{"formula": "CoCrN₂", "sg": "No. 33", "xc": "r²SCAN", "cell volume per atom [Å^3/atom]": 10.6}
{"formula": "TiMn₂Pt₃Sn₃", "sg": "No. 44", "xc": "r²SCAN+rVV10", "net magnetization [μB per atom]": 0.77}
{"formula": "Cs₂RbLuCl₆", "sg": "No. 225", "xc": "r²SCAN", "formation energy per atom [eV/atom]": -2.44}
{"formula": "Sr₃C₆Se₂I₂", "sg": "No. 164", "xc": "r²SCAN+rVV10", "formation energy per atom [eV/atom]": -1.15}
{"formula": "KAlSiS₄", "sg": "No. 23", "xc": "TASK", "calculated offset of the lowest direct gap above the band gap from the TASK meta-GGA [eV]": 0.00}
{"formula": "TbPtGe", "sg": "No. 62", "xc": "GGA-PBE", "ρ_calc [g/cm³]": 11.92, "energy relative to competing phases [meV/atom]": 7, "Fermi-level density of states [per eV per atom]": 0.44}
{"formula": "LaOs₄As₁₂", "sg": "No. 204", "xc": "r²SCAN", "net magnetization [μB per atom]": 0.00}
{"formula": "MnTl2SnPo4", "sg": "I-42m", "xc": "r²SCAN+rVV10", "spin polarisation of the current along its most favourable direction [%]": 0.0, "maximal altermagnetic spin-splitting energy [eV]": 0.00, "mean altermagnetic band splitting [eV]": 0.000}
{"formula": "NiI₂", "sg": "No. 62", "xc": "r²SCAN+rVV10", "cell volume per atom [Å^3/atom]": 28.7}
{"formula": "CsCoF₄", "sg": "No. 123", "xc": "r²SCAN+rVV10", "ρ_calc [g/cm³]": 4.62, "energy relative to competing phases [meV/atom]": -18, "cohesive energy (E_coh) [eV/atom]": 4.14}
{"formula": "Li₂O", "sg": "No. 189", "xc": "r²SCAN", "ρ_calc [g/cm³]": 2.21, "energy relative to competing phases [meV/atom]": 115, "cohesive energy (E_coh) [eV/atom]": 3.87, "measured": "Li2O (CaF2 type, Fm-3m): density 2.013 g/cm³; Li2O (Fm-3m): cohesive energy 4.033 eV per atom"}
{"formula": "PdIn₄Br₄", "sg": "No. 215", "xc": "optB86b-vdW", "remark": "the crystal is unstable", "reaction energy for loss of bromine as a solid [eV per Br atom]": -3.25}
{"formula": "NaCuNb₂S₄", "sg": "No. 10", "xc": "r²SCAN", "energy relative to competing phases [meV/atom]": 33}
{"formula": "LaRh₄Si₄", "sg": "No. 97", "xc": "r²SCAN", "net magnetization [μB per atom]": 0.00}
{"formula": "CaTi₂O₅", "sg": "No. 63", "xc": "r²SCAN", "cell volume per atom [Å^3/atom]": 14.8}
{"formula": "Na2SiO3", "sg": "Cmc21", "xc": "r²SCAN", "ρ_calc [g/cm³]": 2.67, "energy relative to competing phases [meV/atom]": -52, "measured": "density 2.61 g/cm³ (298 K)"}
{"formula": "Na2Au3Sn", "sg": "R-3m", "xc": "r²SCAN", "cell volume per atom [Å^3/atom]": 21.4}
{"formula": "Mn3Ni4Al", "sg": "I4/mmm", "xc": "GGA-PBEsol", "cell volume per atom [Å^3/atom]": 11.3}
{"formula": "NdZn₂Sn₂As₄", "sg": "No. 166", "xc": "the learned potential PET-OMat, at its own relaxed structure and not DFT's", "mean atomic volume of the MLFF-optimized structure [Å^3/atom]": 25.40, "MLFF-predicted E_form after MLFF relaxation [eV/atom]": -0.418, "MLIP energy above competing phases (MLIP-relaxed structures) [meV/atom]": 39}
{"formula": "L12 MnPd₃", "xc": "r²SCAN", "cell volume per atom [Å^3/atom]": 14.8, "measured": "MnPd3 (I4/mmm): volume 14.83 Å³/atom (diffraction)"}
{"formula": "YPt₅Sb", "sg": "No. 166", "xc": "r²SCAN", "net magnetization [μB per atom]": 0.00}
{"formula": "B20 PtAl", "sg": "P213", "xc": "r²SCAN+rVV10", "cell volume per atom [Å^3/atom]": 14.4}
{"formula": "LuYO₃", "sg": "No. 8", "case": "compare: mixture", "xc": "RPBE against the same mixture", "RPBE energy relative to the mixture of competing phases [meV/atom]": 59}
{"formula": "rock-salt LaP", "xc": "BEEF-vdW", "cell volume per atom [Å^3/atom]": 27.9, "measured": "volume 27.34 Å³/atom (diffraction)"}